Computed values

* Ga4O8Ti in C2/m, No. 12: HSE calculated electronic band gap 4.23 eV
* AgBaGa2Pb in Imm2, No. 44: GGA-PBEsol (remark: doubtful: it relaxed to a cell whose proportions differ from the given one's by over 8%) E_form -0.36 eV/atom
* BiS3ScSe2Sn2 in Cm, No. 8, (001) plane strained biaxially by +3.6%: GGA-PBEsol electron band mass 0.24 mₑ
* C13H16Ru in P-1, No. 2, P = 2 GPa: optB88-vdW mean atomic volume 7.5 Å³ per atom [experiment: C13H16Ru (P-1) at ambient pressure: volume = 8.54 Å³/atom (100 K, diffraction)]
* HfO8P2Sr in P-3, No. 147: HSE12 E_onset (α = 10 μm⁻¹) 7.420 eV, optical reflectivity at a wavelength of 589 nm 6.568 %, refractive index n (λ = 589 nm) 1.689, Im(ñ) at 589 nm 0.000, refractive index n (λ = 193 nm) 1.933, Im(ñ) at 193 nm 0.000
* Ge3S2Te4 in P3m1, No. 156, P = 3 GPa: rev-vdW-DF2 calculated electronic band gap 0.00 eV
* Ni5PSn in P4/mmm, No. 123: r²SCAN elastic stiffness c33 281.2 GPa, elastic stiffness c44 69.46 GPa, Poisson's ratio from the Hill-averaged bulk and shear moduli 0.343, polycrystalline longitudinal elastic wave velocity v_l 5.733 km/s, polycrystalline shear wave velocity 2.806 km/s, θ_D from elastic constants 408.3 K
* AsCo2MgP in Fmm2, No. 42, Fmm2 atomic arrangement: PET-OMat-S (machine-learned potential) G_VRH 43.02 GPa, aggregate Young's modulus Y (VRH) 115.6 GPa, maximum zone-centre phonon frequency ω_max of the modelled cell 394.9 cm-1, energy relative to the ordered I4mm structure 1.123 meV/atom, Poisson's ratio from the Hill-averaged bulk and shear moduli 0.344, polycrystalline longitudinal elastic wave velocity v_l 5.570 km/s